DFT results

tetragonal ordered BaIn$_{2.5}$Al$_{1.5}$ [P-4m2, no. 115] (at 0.5 GPa) was studied in PET-MAD-S 1.6 (machine-learned potential), where its volume equals 27.2 Å³ per atom.
Within GGA-PBEsol, rhombohedral Pt$_3$Al$_4$ [R-3m, no. 166] is found to have a volume of 15.4 Å³ per atom.
Within PET-OMat-S (machine-learned potential), CsCl-type CuY is found to have a volume of 20.9 Å³ per atom.
trigonal ordered Al$_{0.5}$Ga$_{0.5}$N [P-3m1, no. 164] was studied in MN15, where its volume equals 8.7 Å³ per atom.
Mn3Fe2Ni2 [Imm2] (at 15 GPa) was studied in MACE-MPA-0 (machine-learned potential), where its volume equals 10.3 Å³ per atom.
Within r2SCAN+D3(BJ), rhombohedral Ti$_5$C$_4$O [R-3m, no. 166] is found to have a volume of 10.0 Å³ per atom.
Within GGA-PBEsol, trigonal ordered Mg$_{0.125}$Hg$_{0.5}$Zn$_{0.375}$S [P3m1, no. 156] is found to have a volume of 22.7 Å³ per atom.
rhombohedral Li$_3$In$_2$ [R-3m, no. 166] (ε$_{biax}$ = -0.5% in the (0001) plane) was studied in GGA-PBEsol, where its volume equals 18.2 Å³ per atom. When unstrained Li3In2 (R-3m) is measured, the volume is 19.18 Å³/atom (diffraction).
Within GGA-PBEsol, Cr3Co4Sn2 [P-3m1] (remark: not the ground state) is found to have a volume of 12.7 Å³ per atom.
Within r²SCAN, hexagonal BaMgNH [P6$_3$mc, no. 186] is found to have a volume of 17.6 Å³ per atom.
Within r²SCAN, Sc2TiN3 [Cmcm] is found to have a volume of 10.6 Å³ per atom.
Within GGA-PBEsol, monoclinic ZnPbHg$_6$Se$_8$ [Pm, no. 6] is found to have a volume of 29.1 Å³ per atom.
rhombohedral ordered K$_{0.5}$Na$_{0.5}$Sr$_{0.5}$Ca$_{0.5}$I$_3$ [R3, no. 146] (under uniaxial strain of +2% in the [11-20] direction) was studied in GGA-PBEsol, where its volume equals 42.6 Å³ per atom.
CH4 [I-43m] was studied in optB88-vdW, where its volume equals 9.1 Å³ per atom.
cubic Mg$_6$MnO$_8$ [Fm-3m, no. 225] was studied in PET-OMat-S (machine-learned potential), where its volume equals 10.2 Å³ per atom.
Within r²SCAN, tetragonal Cu$_3$CS$_4$ [I-42m, no. 121] (under uniaxial strain of -0.5% in the [001] direction) is found to have a volume of 15.3 Å³ per atom.
Within r²SCAN, orthorhombic Ag$_2$AuCu$_5$ [Amm2, no. 38] (at 10 GPa) is found to have a volume of 13.0 Å³ per atom.
Within r²SCAN, orthorhombic La$_2$Rh$_2$PdSi$_3$ [Amm2, no. 38] is found to have a volume of 19.1 Å³ per atom.
tetragonal ordered Cd$_{0.6}$Zn$_{0.4}$Te [I-4m2, no. 119] was studied in DFT-LDA, where its volume equals 30.3 Å³ per atom.
Within HSE, UAs [P63/mmc] (started as wurtzite) is found to have a volume of 32.4 Å³ per atom. In the lab, UAs (Fm-3m) shows a volume of 23.96 Å³/atom (diffraction).
rhombohedral Be$_2$Zn$_3$S$_5$ [R3m, no. 160] (under uniaxial strain of +2.4% in the [0001] direction) was studied in GGA-PBEsol, where its volume equals 17.4 Å³ per atom.
hexagonal RbCdCO$_3$F [P-6m2, no. 187] was studied in r²SCAN, where its volume equals 14.7 Å³ per atom. As measured, RbCdCO3F (P-6c2) has a volume of 15.23 Å³/atom (293 K, diffraction).
CoRh4 [I4/m] was studied in HSE, where its volume equals 13.5 Å³ per atom.
zinc-blende GaSb [F-43m] was studied in r²SCAN, where its volume equals 28.9 Å³ per atom.